Compound & Space group & Case & Functional & Mean atomic volume [A^3/atom] & expt. \\
\hline
WCu3 & I4/mmm, no. 139 & - & PBEsol & 12.5 & - \\
UAsSe & P4/nmm, no. 129 & - & MACE-MPA-0 (machine-learned potential) & 21.8 & volume 22.11 Å³/atom (diffraction) \\
K6Bi2SC4O16 & Fd-3, no. 203 & - & PBEsol & 16.0 & - \\
Ba2YFe3O8 & P4/mmm, no. 123 & -1.5% biaxial strain in the (100) plane & r2SCAN & 12.8 & - \\
HfSnSe4 & P-1 & P-1 order with 67% unlike pairs & r2SCAN+D3(BJ) & 26.4 & - \\
CoPtNi2Si4 & Pmm2 & - & GFN1-xTB (tight binding) & 13.3 & - \\
ZrGe2 & P6/mmm, no. 191 & - & rSCAN & 18.9 & ZrGe2 (Cmcm): volume 17.78 Å³/atom (diffraction) \\
SiGe3C & Imm2 & - & r2SCAN & 17.5 & - \\
W2NiPt & P4/mmm, no. 123 & - & r2SCAN & 14.3 & - \\
C6Cl4S4 & P21/c, no. 14 & - & r2SCAN+rVV10 & 19.6 & - \\
Sr2Cu3O5 & Cmmm, no. 65 & +1.6% uniaxial strain along [100] & HSE06 & 13.3 & - \\
SbGa3N4 & Cm, no. 8 & - & PBEsol & 15.3 & - \\
MgHg8 & I4/mmm & - & r2SCAN & 24.4 & - \\
BaLi2GeSSe3 & P1 & - & SevenNet-l3i5+D3(BJ) (machine-learned potential) & 24.3 & - \\
C6H6Al2F2O4 & P-1, no. 2 & - & r2SCAN+D3(BJ) & 10.2 & - \\
ZnGaNO & Pca21, no. 29 & +3% uniaxial strain along [100] & PET-OMat-S (machine-learned potential) & 12.3 & - \\
ScFe2Ga4 & I4/mmm, no. 139 & at 2 GPa & PBEsol & 13.9 & - \\
Co3GeSi & Cmcm & spins alternating (100) planes & PBEsol & 11.6 & - \\
LaCuCdAs2 & P3m1 & - & HSE06 & 23.3 & - \\
MgAuF5 & P-1, no. 2 & - & r2SCAN & 13.5 & - \\
Au7Pt & I4/mmm, no. 139 & - & PET-OMat-S (machine-learned potential) & 17.6 & - \\
L10 AuCu & - & - & rev-vdW-DF2 & 14.7 & volume 14.39 Å³/atom (diffraction) \\
ZnGa2SnN4 & Pm & - & PBEsol & 12.4 & - \\
MgMnCu4Zn2 & P4/mmm, no. 123 & -3% biaxial strain in the (100) plane & PET-OMat-S (machine-learned potential) & 12.9 & - \\
Sc4Fe & I4/m & +1.5% uniaxial strain along [001] & PET-OMat-S (machine-learned potential) & 21.2 & - \\
Li2HgSiSe3Te & Cm, no. 8 & - & PET-MAD-S 1.6 (machine-learned potential) & 25.6 & - \\
Cu3AsS4 & P-43m, no. 215 & +2% biaxial strain in the (111) plane & PBEsol & 18.3 & unstrained Cu3AsS4 (Pmn21): volume 18.37 Å³/atom (diffraction) \\
Cd4SeTeS2 & Amm2 & +0.8% biaxial strain in the (100) plane & LDA & 27.5 & - \\
MoWRu2Ni4Si10 & C2, no. 5 & - & MACE-MPA-0 (machine-learned potential) & 14.4 & - \\
PbFBr & Cmcm, no. 63 & - & rVV10 & 27.2 & PbFBr (P4/nmm): volume 22.10 Å³/atom (diffraction) \\
CaCu2As2 & P4/nmm & - & LDA & 16.7 & - \\
NO2 & P-1 & at 1.5 GPa & rVV10 & 11.8 & NO2 (P21/c) at ambient pressure: volume 13.54 Å³/atom (228 K, diffraction) \\